Simulation summary

Formula & Symmetry & Functional & MLIP-relaxed volume (no DFT relaxation) [Å^3/atom] & MLFF formation energy E$_{form}$ of the MLFF-optimised structure without DFT re-optimisation [eV/atom] & MLIP energy above competing phases (MLIP-relaxed structure, no DFT relaxation) [meV atom⁻¹] & lab value \\
\hline
CsCoOF & I2$_{1}$2$_{1}$2$_{1}$, no. 24 & a learned potential, on a structure that the potential relaxed and DFT didn't & 18.69 & -1.821 & 227 & - \\
TbRhBi & P63mc & a learned potential, on a structure that the potential relaxed and DFT didn't & 22.24 & -0.771 & 56 & - \\
Ce$_{2}$Nb$_{4}$O$_{13}$ & I4/mmm, no. 139 & a learned potential, on a structure that the potential relaxed and DFT didn't & 12.79 & -3.136 & 84 & - \\
NaCoN & Pnma, no. 62 & a learned potential, on a structure that the potential relaxed and DFT didn't & 12.52 & 0.063 & 108 & - \\
Al11P8 & I-4m2 & a learned potential, on a structure that the potential relaxed and DFT didn't & 20.22 & -0.551 & 92 & - \\
Ca2RhPd2B & C2/m & a learned potential, on a structure that the potential relaxed and DFT didn't & 16.12 & -0.357 & 281 & - \\
Li$_{3}$Mn$_{4}$O$_{8}$ & Cm, no. 8 & a learned potential, on a structure that the potential relaxed and DFT didn't & 10.29 & -2.101 & 60 & - \\
Na$_{6}$Si$_{2}$O$_{7}$ & P1, no. 1 & a learned potential, on a structure that the potential relaxed and DFT didn't & 13.65 & -2.471 & 28 & Na6Si2O7 (phase not stated): formation enthalpy -3632 kJ/mol (298 K) \\
Mn2H3 & Pm-3m & a learned potential, on a structure that the potential relaxed and DFT didn't & 7.14 & 0.110 & 130 & - \\
CsCo$_{2}$BO$_{4}$ & P$\bar{6}$2c, no. 190 & a learned potential, on a structure that the potential relaxed and DFT didn't & 14.73 & -1.839 & 48 & - \\
ZrBeB$_{2}$ & P3m1, no. 156 & a learned potential, on a structure that the potential relaxed and DFT didn't & 10.19 & -0.490 & 319 & - \\
LiSrGaH$_{6}$ & F$\bar{4}$3m, no. 216 & a learned potential, on a structure that the potential relaxed and DFT didn't & 10.87 & -0.232 & 120 & - \\
Ba2Fe5BO11 & P3 & a learned potential, on a structure that the potential relaxed and DFT didn't & 12.97 & -2.239 & 10 & - \\
Na2ZnAl2O5 & C2/m & a learned potential, on a structure that the potential relaxed and DFT didn't & 9.37 & -2.664 & 55 & - \\
Ba$_{8}$FeSi & P$\bar{3}$m1, no. 164 & a learned potential, on a structure that the potential relaxed and DFT didn't & 50.31 & 0.046 & 167 & - \\
Li$_{4}$Ba$_{3}$Ge$_{2}$N$_{6}$ & C2/m, no. 12 & a learned potential, on a structure that the potential relaxed and DFT didn't & 14.58 & -0.547 & 102 & - \\
La2AlF9 & Pc & a learned potential, on a structure that the potential relaxed and DFT didn't & 14.06 & -4.214 & 93 & - \\
Mn$_{2}$MoO$_{5}$ & I4$_{1}$/amd, no. 141 & a learned potential, on a structure that the potential relaxed and DFT didn't & 14.04 & -1.993 & 114 & - \\
HoBi$_{3}$ & Cmcm, no. 63 & a learned potential, on a structure that the potential relaxed and DFT didn't & 30.63 & -0.379 & 133 & - \\
Sc$_{6}$Co$_{7}$Ni$_{16}$ & Fm$\bar{3}$m, no. 225 & a learned potential, on a structure that the potential relaxed and DFT didn't & 12.81 & -0.291 & 52 & - \\
Li3BO3 & P63 & a learned potential, on a structure that the potential relaxed and DFT didn't & 8.99 & -2.484 & 55 & Li3BO3 (P21/c): volume 8.74 Å³/atom (diffraction) \\
Cs$_{3}$NiO$_{6}$ & P$\bar{1}$, no. 2 & a learned potential, on a structure that the potential relaxed and DFT didn't & 22.23 & -1.088 & 30 & - \\
BaY$_{2}$TiO$_{6}$ & P2$_{1}$, no. 4 & a learned potential, on a structure that the potential relaxed and DFT didn't & 13.30 & -3.625 & 91 & - \\
BiNiReO$_{6}$ & P2$_{1}$, no. 4 & a learned potential, on a structure that the potential relaxed and DFT didn't & 12.45 & -1.398 & 44 & - \\